Computed values

[vdW-DF-C09] NiSnS3 (R3m): enthalpy of formation = -0.51 eV/atom
[GGA-PBE] B2 NiAl (Pm-3m): density of electronic states g(E) within roughly 0.2 eV on either side of the Fermi level = 0.428 states/eV per atom, avg. Fermi velocity vF = 7.200 10⁵ m/s, Hill shear modulus = 71.06 GPa, E_Hill = 185.8 GPa, elastic stiffness constant C11 = 204.9 GPa, elastic stiffness constant C12 = 138.6 GPa [measured: shear modulus 70 GPa (single crystal, aggregate average of measured single-crystal constants), Young's modulus 183.1 GPa (ultrasonic pulse-echo), C11 211.5 GPa (single crystal), C12 135.4 GPa (single crystal)]
[GGA-PBEsol] AlN, +1.6% biaxial strain in the (10-10) plane, other dimensions held: calculated E_gap = 4.14 eV [measured: unstrained AlN (P63mc): band gap 6.1 eV (direct)]
[CHGNet 0.3.0 (machine-learned potential)] C16 Zr2Ni (I4/mcm), +3% biaxial strain in the (100) plane, other dimensions held: E(ε) − E(0) = 23.05 meV atom⁻¹, mean in-plane stress (negative in compression) = 5.782 GPa
[SevenNet-l3i5 (machine-learned potential)] HfTi3Si4 (Pmmm), +1.5% biaxial strain in the (010) plane: V/N = 15.4 Å³ per atom
[PET-MAD-S 1.6 (machine-learned potential)] ScVMo2 (P2/m): V/N = 16.2 Å³ per atom
[GGA-PBE] AlNbO4 (P-4m2), at 6 GPa: ΔV/V = -3.213 %
[GGA-PBE] InSbTe3, isolated sheet, on the lattice of BiSbTe3: calculated E_gap = 0.41 eV